Computed values

crystal & space group & system & functional & remark & V/N [Å^3/atom] & experimental value \\
\hline
Cu2CdSiSe2Te2 & C2, monoclinic & -3% uniaxial strain along [001] & r2SCAN & - & 25 & - \\
Hf3VO8 & P-4m2, tetragonal & - & MACE-MPA-0 (machine-learned potential) & - & 11 & - \\
Ta3Zr2CN4 & P3m1, trigonal & - & SG4 & - & 11 & - \\
NiGeO2 & P1, triclinic & at 2 GPa & PET-OMat-S (machine-learned potential) & doubtful: it relaxed to a cell whose proportions differ from the given one's by over 8% & 12 & - \\
copper indium diselenide & R-3m, rhombohedral & - & MACE-MPA-0 (machine-learned potential) & - & 21 & CuInSe2 (I-42d): volume 24.30 Å³/atom (293 K, diffraction) \\
BaPbSn2O6 & Pmm2 & -4.5% biaxial strain in the (010) plane & r2SCAN & - & 13 & - \\
CaVIrGe2 & I-4m2, tetragonal & - & SevenNet-l3i5 (machine-learned potential) & - & 19 & - \\
La6In3PSe2 & C2/m, monoclinic & - & MACE-MPA-0 (machine-learned potential) & - & 31 & - \\
rock-salt cadmium telluride & Fm-3m, cubic & -0.75% biaxial strain in the (110) plane & SCAN & - & 28 & unstrained CdTe (F-43m): volume 34.01 Å³/atom (diffraction) \\
Zr4GaSi & I422, tetragonal & - & PBEsol & - & 19 & - \\
TiCu5 & F-43m, cubic & +1% uniaxial strain along [110] & r2SCAN & - & 13 & - \\
K3TeO3F3 & R3, rhombohedral & +3% biaxial strain in the (0001) plane & r2SCAN & - & 18 & - \\
NbAg4 & C2/m, monoclinic & - & PBEsol & - & 17 & - \\
Zr4NiGa & P4/mcc & at 12 GPa & PBEsol & - & 17 & - \\
Mg2Zn5Se2Te5 & R3m & - & PET-OMat-S (machine-learned potential) & - & 29 & - \\
Rb2KAs & P63/mmc, hexagonal & +1% biaxial strain in the (0001) plane & HSE06 & - & 42 & - \\
C13H17I2N5O2Pt & P-1, triclinic & - & HSE06+D3(BJ) & - & 12 & - \\
In2GaP3 & Immm, orthorhombic & - & r2SCAN & - & 19 & - \\
Al8N4P2SbAs & Cm, monoclinic & - & PET-OMat-S (machine-learned potential) & - & 16 & - \\
9R-barium ruthenate & - & -1% biaxial strain in the (0001) plane & PBEsol & - & 13 & unstrained BaRuO3 (R-3m): volume 13.78 Å³/atom (diffraction) \\
MgCd2Zn3Te6 & Pmm2, orthorhombic & - & PET-OMat-S (machine-learned potential) & - & 33 & - \\
ZrCo6Sn4Si2 & P-6m2 & - & PET-OMat-S (machine-learned potential) & - & 15 & - \\
Y3Sc3AsSe5 & Cm, monoclinic & - & HSE06 & - & 22 & - \\
ordered PbGe0.4Sn0.6 & Imm2, orthorhombic & - & N12 & - & 36 & - \\
TaWV2C4 & C2/m & - & r2SCAN+D3(BJ) & - & 10 & - \\
FeBi2 & I4/mcm & spins parallel & LDA & - & 22 & - \\
Sr2Cu3O5 & Immm & -0.75% biaxial strain in the (001) plane & PET-MAD-S 1.6 (machine-learned potential) & - & 12 & - \\
ZrMn6GaSi5 & P-6m2, hexagonal & - & HSE12s & doubtful & 16 & - \\
SnAu2SbBi2 & Cm & at 3 GPa & PBEsol & - & 26 & - \\
V2TiSi2C5 & P3m1, trigonal & - & r2SCAN & - & 11 & - \\
Y3ZnGa2 & I4/mmm & -1.5% biaxial strain in the (001) plane & PBEsol & - & 22 & - \\
ZrAgGe2 & P4/nmm, tetragonal & - & HSE06 & - & 18 & - \\